How well do first-principles methods describe Sc2CdSe4 (Fd-3m)?

Lattice constant a. Measurements give 11.208 Å (experimental value from ICSD). Calculations give 11.18 Å with PBEsol and 11.28 Å with r2SCAN.